DFT results

| crystal | symmetry | system | method | remark | result | observed |
|---|---|---|---|---|---|---|
| monoclinic Au3NaS2 | No. 12 | - | r2SCAN | - | calculated E_g (direct) 1.507 eV | - |
| wurtzite ZnSe | - | - | PBEsol | - | atomic volume 22 Å³ per atom | volume = 22.39 Å³/atom (diffraction) |
| rhombohedral VCl3 | No. 148 | - | LDA | not the ground state | net magnetic moment μ 0.0 μ_B/atom | - |
| rhombohedral PbSi3C3Sn | No. 160 | - | PBE | - | electronic DOS in a window of about ±0.2 eV centered on the Fermi energy 0.216 states/eV per atom | - |
| Ga4Se3S | R3m | - | PET-OMat-S+D3(BJ) (machine-learned potential) | - | E_form -0.6 eV per atom | - |
| orthorhombic Cu3Ni | No. 65 | 1.5 GPa | r2SCAN | - | lattice parameter a 2.659 angstrom; lattice parameter b 4.087 angstrom; cell length c 8.190 angstrom; ρ_calc 9.306 g/cc; mean nearest-neighbour (NN) spacing 2.423 angstrom; shortest bond length from Ni to its first coordination sphere 2.419 angstrom | - |
| delafossite AlCuO2 | No. 166 | (0001)-plane biaxial strain: -1.2% | PBE | - | total (electronic + ionic) dielectric constant 10 | unstrained AlCuO2 (R-3m): static permittivity = 5.5 (single crystal, along c, polarized infrared reflectance) |
| α-KBH4 | No. 216 | - | WC | - | calculated bandgap 6.0 eV | - |